| compound | space group | case | theory | remark | result | measured |
|---|---|---|---|---|---|---|
| Be$_{3}$Y$_{2}$As$_{4}$ | #187 | - | PBE | doubtful | density of states within about 0.4 eV of the Fermi energy 0.204 states/eV per atom | - |
| CoGa$_{3}$(100) surface | #136 | 12.5 Å film | LDA | - | WF 4.7 eV | - |
| InAl$_{2}$N$_{3}$ | #8 | - | PBEsol | - | average distance d$_{avg}$ from In to the 4 nearest atoms 2.106 Å | - |
| Co$_{4}$NiPt$_{3}$B$_{4}$ | #38 | - | PET-OMat-S (machine-learned potential) | - | ω$_{max}$(Γ) of the simulation cell 575.1 cm⁻¹ | - |
| Al2GaP2As | P3m1 | (11-20) surface, 5.9 Å film | r2SCAN | - | ionisation energy 5.7 eV | - |
| palladosilicide (Pd$_{2}$Si) | - | (10$\bar{1}$0) slab, 11.2 Å film | PBEsol | - | density of states within about 0.2 eV of the Fermi energy 0.257 states/eV per atom | - |
| CaF2-type NiSi$_{2}$(110) surface | - | 5.7 Å film | PBE | doubtful: it includes the strain energy of another functional's geometry | surface energy σ 1.3 J/m^2 | - |
| ordered Si$_{0.75}$Ge$_{0.25}$O$_{2}$ | #1 | Ga dopant on a Si site (site 1 of 3), 1 in 6 | r2SCAN | doubtful: it includes the strain energy of another functional's geometry | substitution energy E$_{sub}$ 6.1 eV | - |
| vacancy-ordered double perovskite Cs$_{2}$SnCl$_{6}$(111) surface | - | 12.4 Å film | HSE06@PBE | - | theoretical minimum direct band gap 4.212 eV | bulk Cs2SnCl6 (vacancy-ordered double perovskite, Fm-3m): band gap 3.9 eV |
| Cd$_{4}$Se$_{2}$STe | #25 | - | GLLB-SC | - | direction-averaged hole mass m$_{h}$ (harmonic mean) 0.259 mₑ | - |
| rhombohedral LiNbO$_{3}$(11$\bar{2}$0) surface | #161 | 7.8 Å film | HSE06@PBE | - | conduction band minimum below the vacuum level 3.4 eV | LiNbO3 (R3c): electron affinity 1.5 eV |
| cubic SrTiO3 | Pm-3m | neutral O interstitial, 40-atom cell | r2SCAN | - | theoretical max. energy gap near E$_{F}$ 1.553 eV; theoretical gap between the highest occupied and lowest unoccupied levels 1.553 eV | undoped SrTiO3 (Pm-3m): band gap 3.2 eV (powder, photoelectrochemical photocurrent spectrum) |
| Sn2S3Se | Cm | sheet, 1 layer | HSE06@PBE | - | theoretical minimum direct band gap 1.854 eV | - |
| In$_{3}$Ga$_{3}$S$_{2}$Se$_{4}$ | - | Cl dopant on a S site (next to 2 Ga and 1 In) in a sheet, 25% Cl | PBE+D3 | - | WF 4.0 eV | - |
| NaLiAl$_{2}$O$_{4}$ | #20 | - | SevenNet-0 (machine-learned potential) | - | polycrystalline shear modulus in the Voigt-Reuss-Hill approximation 41.51 GPa; isotropic Young's modulus in the Voigt–Reuss–Hill (VRH) scheme 106.2 GPa; ω$_{max}$(Γ) of the simulation cell 840.0 cm⁻¹; mixing energy relative to LiAlO$_{2}$ and NaAlO$_{2}$ in the P41212 structure 19.11 meV atom⁻¹; Poisson's ratio ν$_{H}$ in the Hill approximation 0.279; polycrystalline longitudinal sound velocity 7.258 km s⁻¹ | - |
| VNbAs$_{2}$Cl$_{2}$ | #10 | Ru dopant on a Nb site, 1 in 4 | MACE-MPA-0 (machine-learned potential) | - | substitution energy E$_{sub}$ 1.2 eV | - |
| ScAlN2 | R-3m | neutral Al vacancy, 28-atom cell | PBEsol | doubtful | net μ$_{spin}$ per cell 0.167 μB; largest single-site spin moment (m$_{max}$) 0.020 μB | - |
| GePb$_{2}$ | #119 | - | optB88-vdW | - | density of states within about 0.4 eV of the Fermi energy 0.294 states/eV per atom | - |
| SnGeS$_{2}$Se$_{2}$ | #5 | - | PBEsol | - | mean atomic volume 27 A^3/atom | - |
| Si | Ia-3 | (110) surface, 11.8 Å film, hydrogen-capped | PBE | - | theoretical minimum direct band gap 0.167 eV | bulk Si (BC8, Ia-3): band gap 0.03 eV (direct) |
| Sn$_{2}$GeSiO$_{8}$ | #44 | - | PBEsol | - | lattice parameter a 6.437 Å; unit cell dimension b 6.470 Å; lattice parameter c 5.999 Å | - |
| ordered Mo$_{0.5}$W$_{0.5}$Si$_{2}$(100) surface | #65 | 6.8 Å film | PBEsol | - | density of states within about 0.2 eV of the Fermi energy 0.633 states/eV per atom | - |
| GeCSi$_{2}$O$_{8}$ | #143 | - | MS2 | doubtful: it includes the strain energy of another functional's geometry | mixing energy relative to GeSiO$_{4}$ and CSiO$_{4}$ in the P321 structure -73.07 meV atom⁻¹ | - |
| Be4CuZn | F-43m | - | PBE | - | density of states within about 0.4 eV of the Fermi energy 0.153 states/eV per atom | - |